DFT results

Crystal & Symmetry & System & experiment & Theory & Remark & Result \\
\hline
BaZn$_2$Si$_2$ & I4/mmm, No. 139 & (100) surface plane, 4.4 Å thick & - & DFT-r2SCAN & - & electronic density of states near the Fermi level (within about 0.2 eV) 0.343 states/eV per atom \\
MgYCu2 & Fm-3m & La substituting for Y, 1 in 8 & - & DFT-r2SCAN & - & substitution energy E$_{sub}$ 0.32 eV \\
InAl$_5$P$_3$As$_3$ & P3m1, No. 156 & - & - & DFT-r2SCAN & - & unit cell dimension a 3.702 Å; c lattice constant 18.03 Å \\
ZrNbW2N4 & P-6m2 & - & - & DFT-PBEsol & - & electronic density of states near the Fermi level (within about 0.4 eV) 0.279 states/eV per atom \\
hexagonal niobium diboride & - & La incorporated on the Nb sublattice (La$_{\mathrm{Nb}}$), 1 of 8 replaced & - & r2SCAN+SOC & - & electronic density of states near the Fermi level (within about 0.4 eV) 0.337 states/eV per atom \\
LiAuH$_2$ & R$\bar{3}$m, No. 166 & - & - & DFT-HSE06 & - & computed smallest valence-to-conduction band gap at the same k-point 1.241 eV \\
PdZn$_8$ & I4/mmm, No. 139 & (110) surface plane, 11.5 Å thick & - & r2SCAN+SOC & doubtful: it includes the strain energy of another functional's geometry & surface energy γ 1.19 J/m2 \\
TaWMo$_2$C$_4$ & P3m1, No. 156 & B incorporated on the C sublattice (B$_{\mathrm{C}}$) (next to 3 Ta and 3 W), 1 of 16 replaced & - & DFT-HSE06 & - & substitution energy E$_{sub}$ 1.31 eV \\
TiPt$_2$Se$_3$Te$_3$ & P3m1, No. 156 & - & - & PBEsol+DMFT & - & largest local d moment surviving at long times in the paramagnet 0.413 Bohr magnetons; instantaneous d-shell moment (maximum over sites) 1.509 Bohr magnetons \\
K5AgO2Cl2 & Cmmm & neutral K vacancy (13-fold site), 30-atom cell, from the pure elements & - & r2SCAN+D4 & doubtful: it includes the strain energy of another functional's geometry & defect formation enthalpy ΔH$_f$ 2.67 eV \\
CaPtP & Pmc2$_1$, No. 26 & neutral B in an interstitial position (B$_{\mathrm{i}}$), 24 atoms per supercell, pure elements as reference & - & DFT (LDA) & doubtful: it includes the strain energy of another functional's geometry & defect formation enthalpy ΔH$_f$ 2.07 eV \\
CrIr$_5$ & Cmmm, No. 65 & (010) surface plane, 11.4 Å thick & - & HSE12 & doubtful & vacuum work function 5.51 eV \\
titanium carbide & P6$_3$/mmc, No. 194 & - & TiC (Fm-3m): volume = 10.13 Å³/atom (diffraction) & DFT-PBEsol & - & atomic volume 10.5 Å3/atom \\
Ti$_5$Ru$_3$ & - & film with its surfaces parallel to the (110) planes, slab thickness of about 9 Å & - & HISS & - & electronic density of states near the Fermi level (within about 0.2 eV) 0.418 states/eV per atom \\
Cd$_3$Zn$_2$S$_2$Te$_3$ & R3m, No. 160 & (11$\bar{2}$0) surface plane, 6.4 Å thick & - & DFT-HSE06 & - & E$_{vac}$ − E$_{CBM}$ 3.50 eV \\
CoIn2 & I4/mcm & (101) surface, 6.3 Å film & - & PBEsol+SOC & - & computed energy gap 0.00 eV \\
TiRhPtZn & I$\bar{4}$m2, No. 119 & - & - & DFT-r2SCAN & - & electronic density of states near the Fermi level (within about 0.2 eV) 0.329 states/eV per atom; avg. Fermi velocity v$_F$ 6.130 10⁵ m/s \\
IrNi$_3$ & P4/mmm, No. 123 & - & - & DFT (LDA) & - & magnetization M 0.27 μ_B/atom \\
RhPt$_2$Al$_4$ & R$\bar{3}$m, No. 166 & (10$\bar{1}$1) surface plane, 10.8 Å thick & - & DFT-HSE06 & - & electronic density of states near the Fermi level (within about 0.2 eV) 0.133 states/eV per atom \\
KZrSe$_2$F & P2$_1$/m, No. 11 & (010) surface plane, 7.7 Å thick & - & DFT-HSE06 & - & computed energy gap 2.91 eV \\
MgBeZn2Te4 & P3m1 & (11-20) surface, 10.6 Å film & - & MACE-MPA-0 (machine-learned potential) & - & surface energy γ 0.15 J/m2 \\
Ag$_3$PO$_3$ & R3c, No. 161 & - & - & r2SCAN+D4 & - & electron effective mass m* 0.48 m_e \\
ScPtGa & Pnma, No. 62 & Ti incorporated on the Sc sublattice (Ti$_{\mathrm{Sc}}$), 1 of 8 replaced & - & DFT-HSE06 & - & electronic density of states near the Fermi level (within about 0.4 eV) 0.330 states/eV per atom \\
Mo2Se3Te & P2/m & sheet, 1 layer & - & rev-vdW-DF2 & - & formation energy -0.48 eV/atom \\
Na$_2$Li$_2$SrP$_2$ & R$\bar{3}$m, No. 166 & (11$\bar{2}$0) surface plane, 4.4 Å thick & - & SCAN+rVV10 & - & computed smallest valence-to-conduction band gap at the same k-point 0.797 eV \\
PtPb2 & I4/mcm & - & - & DFT-PBEsol & - & electronic density of states near the Fermi level (within about 0.4 eV) 0.485 states/eV per atom \\
Sb$_2$S$_2$Te & R3m, No. 160 & two-dimensional (2D) nanosheet, 2 ML & - & r2SCAN+D3(BJ) & doubtful & E$_{vac}$ − E$_{CBM}$ 3.98 eV \\
TiCo$_2$Si & - & film with its surfaces parallel to the (110) planes, approximately 8 Å thick, with Ni on the outermost Co sites & - & DFT-PBEsol & doubtful & magnetization M 0.22 μ_B/atom \\
NiCuTe & - & (001) film, about 12 Å thick (on the ordered crystal's own axes), with Fe for the outermost Cu & - & DFT-HSE06 & doubtful & vacuum work function 4.10 eV \\
Al$_3$InGa$_2$Te$_6$ & Cm, No. 8 & - & - & DFT-r2SCAN & - & D$_{calc}$ 5.792 g cm⁻³; average distance from each atom to its closest neighbor 2.875 Å; unit cell dimension a 14.07 Å; b-axis lattice constant 4.163 Å; c lattice constant 11.92 Å; β (conventional cell) 115.3 deg \\
FeCoPtNi & I$\bar{4}$m2, No. 119 & (100) surface plane, 7.3 Å thick & - & DFT-r2SCAN & - & surface energy γ 2.40 J/m2 \\
scandium oxybromide & - & Lu incorporated on the Sc sublattice (Lu$_{\mathrm{Sc}}$) in a sheet, 1 of 8 replaced & - & DFT-HSE06 & - & substitution energy E$_{sub}$ -0.03 eV \\